Within LDA, Pb4SSeTe2 in #12 (-1.5% [100] uniaxial strain) is found to have a unit-cell edge length a of 14.22 angstrom, a b-axis length of 4.394 angstrom, a c lattice constant of 7.584 angstrom, a crystallographic density Dx of 8.505 g cm⁻³, an avg. NN distance rNN of 3.018 angstrom and a minimum first-shell distance around S of 2.953 angstrom.
Within rev-vdW-DF2, PbBrI in P3m1 (+1.6% biaxial strain in the (0001) plane) is found to have a unit-cell edge length a of 4.567 angstrom, a c lattice constant of 6.518 angstrom, a crystallographic density Dx of 5.841 g cm⁻³, an avg. NN distance rNN of 3.137 angstrom, a minimum first-shell distance around Pb of 3.081 angstrom and a maximum first-shell bond length around lead of 3.249 angstrom.
Within PBEsol, manganese telluride (MnTe) in #194 is found to have a unit-cell edge length a of 3.978 angstrom, a c lattice constant of 12.91 angstrom, a crystallographic density Dx of 6.851 g cm⁻³, an avg. NN distance rNN of 2.791 angstrom, a minimum first-shell distance around Te of 2.775 angstrom and a maximum first-shell bond length around tellurium of 2.840 angstrom. Measurements on MnTe (hexagonal, P63/mmc) find a density of 6 g/cm³ (298 K).
Within PBE, wurtzite InSb in P63mc is found to have a unit-cell edge length a of 4.681 angstrom, a c lattice constant of 7.700 angstrom, a crystallographic density Dx of 5.377 g cm⁻³, an avg. NN distance rNN of 2.871 angstrom, a minimum first-shell distance around Sb of 2.871 angstrom and a maximum first-shell bond length around antimony of 2.881 angstrom. In the lab, InSb (P63mc) shows a = 4.571, c = 7.522 Å (nanostructure, X-ray diffraction). In the lab, InSb (zincblende, F-43m) shows a density of 5774 kg/m³ (300 K).
InBNSb in P3m1 (+0.75% biaxial strain in the (11-20) plane) was studied in PBEsol, where its unit-cell edge length a equals 3.615 angstrom, its c lattice constant equals 6.158 angstrom, its crystallographic density Dx equals 6.265 g cm⁻³, its avg. NN distance rNN equals 1.897 angstrom, its minimum first-shell distance around Sb equals 2.302 angstrom and its maximum first-shell bond length around antimony equals 2.303 angstrom.
Pb5C4Ge in #160 (6 GPa) was studied in LDA, where its unit-cell edge length a equals 3.715 angstrom, its c lattice constant equals 47.62 angstrom, its crystallographic density Dx equals 10.12 g cm⁻³, its avg. NN distance rNN equals 2.272 angstrom, its minimum first-shell distance around C equals 2.211 angstrom and its maximum first-shell bond length around carbon equals 2.267 angstrom.
TaZrN2 in #156 (3 GPa) was studied in PBE, where its unit-cell edge length a equals 3.297 angstrom, its c lattice constant equals 5.965 angstrom, its crystallographic density Dx equals 8.878 g cm⁻³, its avg. NN distance rNN equals 2.034 angstrom, its minimum first-shell distance around Ta equals 1.976 angstrom and its maximum first-shell bond length around tantalum equals 2.087 angstrom.
Rb2Cr2Ni2O7 in #162 was studied in PBE+U, where its unit-cell edge length a equals 5.311 angstrom and its c lattice constant equals 6.967 angstrom.